Al2TeSe4 (space group I4/m, No. 87), (001)-plane biaxial strain: +2%; PET-MAD-S 1.6 (machine-learned potential); direction-averaged lattice contribution to the thermal conductivity at room temperature 3.778 W/m·K; phonon thermal conductivity perpendicular to the c-axis at room temperature 3.260 W/m·K; lattice thermal conductivity parallel to c (300 K) 4.814 W/m·K; average lattice thermal conductivity of the isotopically pure crystal at room temperature 3.856 W/m·K
CdZn2S3 (space group P31m, No. 157); PET-OMat-S (machine-learned potential); direction-averaged lattice contribution to the thermal conductivity at room temperature 9.896 W/m·K; phonon thermal conductivity perpendicular to the c-axis at room temperature 9.688 W/m·K; lattice thermal conductivity parallel to c (300 K) 10.31 W/m·K; average lattice thermal conductivity of the isotopically pure crystal at room temperature 10.29 W/m·K
CsYZnSe3 (space group Cmcm); PET-OMAD-S (machine-learned potential); direction-averaged lattice contribution to the thermal conductivity at room temperature 1.204 W/m·K; average lattice thermal conductivity of the isotopically pure crystal at room temperature 1.214 W/m·K
BeCN2 (space group I-4m2, No. 119), [001] axis strained uniaxially by +1%; r2SCAN (remark: doubtful); direction-averaged lattice contribution to the thermal conductivity at room temperature 64.51 W/m·K; lattice thermal conductivity parallel to c (300 K) 56.78 W/m·K; average lattice thermal conductivity of the isotopically pure crystal at room temperature 64.67 W/m·K
B6P (space group R-3m, No. 166), external pressure of 5 GPa; PET-MAD-S 1.6 (machine-learned potential); direction-averaged lattice contribution to the thermal conductivity at room temperature 147.3 W/m·K; phonon thermal conductivity perpendicular to the c-axis at room temperature 157.1 W/m·K; lattice thermal conductivity parallel to c (300 K) 127.7 W/m·K; average lattice thermal conductivity of the isotopically pure crystal at room temperature 162.6 W/m·K; vs experiment: B6P (R-3m) at ambient pressure: thermal conductivity = 0.38 W/(cm K) (polycrystal, 298 K, impure oligocrystalline sample); B6P (rhombohedral, R-3m) at ambient pressure: thermal conductivity = 0.38 W/(cm K)
SrMg2AsP (space group P3m1, No. 156), (3,3) superlattice; PET-MAD-S 1.6 (machine-learned potential); direction-averaged lattice contribution to the thermal conductivity at room temperature 5.249 W/m·K; phonon thermal conductivity perpendicular to the c-axis at room temperature 6.159 W/m·K; lattice thermal conductivity parallel to c (300 K) 3.429 W/m·K; average lattice thermal conductivity of the isotopically pure crystal at room temperature 5.307 W/m·K
Si3Ge5 (space group P-43m, No. 215); r2SCAN; direction-averaged lattice contribution to the thermal conductivity at room temperature 67.79 W/m·K; average lattice thermal conductivity of the isotopically pure crystal at room temperature 80.78 W/m·K
Zn8SSe7 (space group P3m1, No. 156); PET-OMAD-S (machine-learned potential); direction-averaged lattice contribution to the thermal conductivity at room temperature 12.57 W/m·K; phonon thermal conductivity perpendicular to the c-axis at room temperature 13.22 W/m·K; lattice thermal conductivity parallel to c (300 K) 11.27 W/m·K; average lattice thermal conductivity of the isotopically pure crystal at room temperature 13.04 W/m·K
Cd2SnO4 (space group Pbam), +0.75% uniaxial strain along [001]; PET-MAD-S 1.6+D3(BJ) (machine-learned potential); direction-averaged lattice contribution to the thermal conductivity at room temperature 7.229 W/m·K; average lattice thermal conductivity of the isotopically pure crystal at room temperature 7.317 W/m·K
RbZnP (space group P4/nmm, No. 129); r2SCAN; direction-averaged lattice contribution to the thermal conductivity at room temperature 3.216 W/m·K; phonon thermal conductivity perpendicular to the c-axis at room temperature 4.219 W/m·K; lattice thermal conductivity parallel to c (300 K) 1.211 W/m·K; average lattice thermal conductivity of the isotopically pure crystal at room temperature 3.253 W/m·K
BaCaTe2 (space group P4/mmm, No. 123); PBEsol (remark: doubtful: two programs disagree under PBEsol); direction-averaged lattice contribution to the thermal conductivity at room temperature 2.644 W/m·K; phonon thermal conductivity perpendicular to the c-axis at room temperature 2.780 W/m·K; lattice thermal conductivity parallel to c (300 K) 2.373 W/m·K; average lattice thermal conductivity of the isotopically pure crystal at room temperature 2.659 W/m·K
Mg2Hg2ZnSe5 (space group R3m); PBEsol (remark: doubtful); direction-averaged lattice contribution to the thermal conductivity at room temperature 1.729 W/m·K; phonon thermal conductivity perpendicular to the c-axis at room temperature 2.177 W/m·K; lattice thermal conductivity parallel to c (300 K) 0.832 W/m·K; average lattice thermal conductivity of the isotopically pure crystal at room temperature 1.754 W/m·K
Ga2O3 (space group R-3, No. 148); PET-OMAD-S+D3(BJ) (machine-learned potential); direction-averaged lattice contribution to the thermal conductivity at room temperature 6.962 W/m·K; phonon thermal conductivity perpendicular to the c-axis at room temperature 7.873 W/m·K; lattice thermal conductivity parallel to c (300 K) 5.140 W/m·K; average lattice thermal conductivity of the isotopically pure crystal at room temperature 6.991 W/m·K; vs experiment: Ga2O3 (β, C2/m): thermal conductivity = 21 W/(m K), thermal conductivity = 0.2 W/(cm K)
SnGeSi4 (space group P3m1, No. 156), external pressure of 4 GPa; PET-OMat-S (machine-learned potential); direction-averaged lattice contribution to the thermal conductivity at room temperature 33.10 W/m·K; phonon thermal conductivity perpendicular to the c-axis at room temperature 39.14 W/m·K; lattice thermal conductivity parallel to c (300 K) 21.02 W/m·K; average lattice thermal conductivity of the isotopically pure crystal at room temperature 37.04 W/m·K
Na2MgZnAs2 (space group P-4m2); r2SCAN; direction-averaged lattice contribution to the thermal conductivity at room temperature 2.465 W/m·K; phonon thermal conductivity perpendicular to the c-axis at room temperature 2.876 W/m·K; lattice thermal conductivity parallel to c (300 K) 1.642 W/m·K; average lattice thermal conductivity of the isotopically pure crystal at room temperature 2.480 W/m·K
Cu2ZnPbSe4 (space group I-42m, No. 121); r2SCAN (remark: doubtful; metallic, and in good metals electrons carry most of the heat; the lattice part leaves out scattering by electrons, so may be too high); direction-averaged lattice contribution to the thermal conductivity at room temperature 5.372 W/m·K; phonon thermal conductivity perpendicular to the c-axis at room temperature 5.595 W/m·K; lattice thermal conductivity parallel to c (300 K) 4.927 W/m·K; average lattice thermal conductivity of the isotopically pure crystal at room temperature 5.417 W/m·K
Ga4AlN5 (space group Imm2, No. 44); PET-OMat-S (machine-learned potential); direction-averaged lattice contribution to the thermal conductivity at room temperature 88.10 W/m·K; average lattice thermal conductivity of the isotopically pure crystal at room temperature 95.26 W/m·K
BeP (space group C2/m, No. 12); PET-OMat-S+D3(BJ) (machine-learned potential); direction-averaged lattice contribution to the thermal conductivity at room temperature 43.94 W/m·K; average lattice thermal conductivity of the isotopically pure crystal at room temperature 43.94 W/m·K
InAlPAs (space group R3m, No. 160), (0001)-plane biaxial strain: -1%; PET-MAD-S 1.6 (machine-learned potential); direction-averaged lattice contribution to the thermal conductivity at room temperature 33.92 W/m·K; phonon thermal conductivity perpendicular to the c-axis at room temperature 35.77 W/m·K; lattice thermal conductivity parallel to c (300 K) 30.24 W/m·K; average lattice thermal conductivity of the isotopically pure crystal at room temperature 34.00 W/m·K
RbSnAs (space group P3m1, No. 156); r2SCAN; direction-averaged lattice contribution to the thermal conductivity at room temperature 2.687 W/m·K; phonon thermal conductivity perpendicular to the c-axis at room temperature 3.037 W/m·K; lattice thermal conductivity parallel to c (300 K) 1.987 W/m·K; average lattice thermal conductivity of the isotopically pure crystal at room temperature 2.717 W/m·K
Cd3Mg2Te5 (space group Imm2); PET-OMat-S+D3(BJ) (machine-learned potential); direction-averaged lattice contribution to the thermal conductivity at room temperature 2.889 W/m·K; average lattice thermal conductivity of the isotopically pure crystal at room temperature 2.925 W/m·K
zinc-blende GaAs (space group F-43m); r2SCAN; direction-averaged lattice contribution to the thermal conductivity at room temperature 43.74 W/m·K; average lattice thermal conductivity of the isotopically pure crystal at room temperature 44.88 W/m·K; vs experiment: thermal conductivity = 0.455 W/(cm K), or 45.5 W/(m K)
InGa2Al3N6 (space group P3m1, No. 156); PET-OMat-S (machine-learned potential); direction-averaged lattice contribution to the thermal conductivity at room temperature 84.40 W/m·K; phonon thermal conductivity perpendicular to the c-axis at room temperature 102.1 W/m·K; lattice thermal conductivity parallel to c (300 K) 49.01 W/m·K; average lattice thermal conductivity of the isotopically pure crystal at room temperature 87.22 W/m·K
La2O2Se (space group P-3m1); PET-OMat-S (machine-learned potential); direction-averaged lattice contribution to the thermal conductivity at room temperature 7.390 W/m·K; phonon thermal conductivity perpendicular to the c-axis at room temperature 7.960 W/m·K; lattice thermal conductivity parallel to c (300 K) 6.249 W/m·K; average lattice thermal conductivity of the isotopically pure crystal at room temperature 7.502 W/m·K
wurtzite BP (space group P63mc), +1% uniaxial strain along [11-20]; PET-OMat-S+D3(BJ) (machine-learned potential); direction-averaged lattice contribution to the thermal conductivity at room temperature 404.6 W/m·K; phonon thermal conductivity perpendicular to the c-axis at room temperature 425.5 W/m·K; lattice thermal conductivity parallel to c (300 K) 362.8 W/m·K; average lattice thermal conductivity of the isotopically pure crystal at room temperature 442.6 W/m·K; vs experiment: unstrained BP (F-43m): thermal conductivity = 490 W/(m K), thermal conductivity = 350 W/(m K) (300 K); unstrained BP (cubic, F-43m): thermal conductivity = 500 W/(m K) (298 K)
MgZnO2 (space group P3m1, No. 156), (1,1) superlattice; r2SCAN; direction-averaged lattice contribution to the thermal conductivity at room temperature 44.83 W/m·K; phonon thermal conductivity perpendicular to the c-axis at room temperature 49.72 W/m·K; lattice thermal conductivity parallel to c (300 K) 35.03 W/m·K; average lattice thermal conductivity of the isotopically pure crystal at room temperature 48.94 W/m·K
CsZnAs (space group P-6m2, No. 187); r2SCAN; direction-averaged lattice contribution to the thermal conductivity at room temperature 3.106 W/m·K; phonon thermal conductivity perpendicular to the c-axis at room temperature 3.798 W/m·K; lattice thermal conductivity parallel to c (300 K) 1.722 W/m·K; average lattice thermal conductivity of the isotopically pure crystal at room temperature 3.146 W/m·K
LN-type ZnSnO3; PET-OMAD-S+D3(BJ) (machine-learned potential); direction-averaged lattice contribution to the thermal conductivity at room temperature 7.299 W/m·K; phonon thermal conductivity perpendicular to the c-axis at room temperature 7.093 W/m·K; lattice thermal conductivity parallel to c (300 K) 7.710 W/m·K; average lattice thermal conductivity of the isotopically pure crystal at room temperature 7.394 W/m·K
BeAg2SnS4 (space group I-42m, No. 121); r2SCAN (remark: doubtful); direction-averaged lattice contribution to the thermal conductivity at room temperature 1.144 W/m·K; lattice thermal conductivity parallel to c (300 K) 0.730 W/m·K; average lattice thermal conductivity of the isotopically pure crystal at room temperature 1.153 W/m·K
half-Heusler TaFeSb, (111)-plane biaxial strain: +0.8%; PET-OMat-S (machine-learned potential); direction-averaged lattice contribution to the thermal conductivity at room temperature 22.18 W/m·K; phonon thermal conductivity perpendicular to the c-axis at room temperature 22.11 W/m·K; lattice thermal conductivity parallel to c (300 K) 22.33 W/m·K; average lattice thermal conductivity of the isotopically pure crystal at room temperature 22.34 W/m·K; vs experiment: unstrained TaFeSb (F-43m): thermal conductivity = 8.8 W/(m K) (polycrystal, 295 K, laser flash)
PtS2 (space group P63mc, No. 186); rev-vdW-DF2; direction-averaged lattice contribution to the thermal conductivity at room temperature 84.20 W/m·K; phonon thermal conductivity perpendicular to the c-axis at room temperature 124.7 W/m·K; lattice thermal conductivity parallel to c (300 K) 3.174 W/m·K; average lattice thermal conductivity of the isotopically pure crystal at room temperature 88.08 W/m·K; vs experiment: PtS2 (P-3m1): thermal conductivity = 85.6 W/(m K) (film, 4 nm, in the basal plane, 295 K, optothermal Raman)
NaLiNb2O4 (space group P-6m2), 2 + 2 superlattice; PET-MAD-S 1.6 (machine-learned potential); direction-averaged lattice contribution to the thermal conductivity at room temperature 14.44 W/m·K; phonon thermal conductivity perpendicular to the c-axis at room temperature 19.67 W/m·K; lattice thermal conductivity parallel to c (300 K) 3.992 W/m·K; average lattice thermal conductivity of the isotopically pure crystal at room temperature 14.51 W/m·K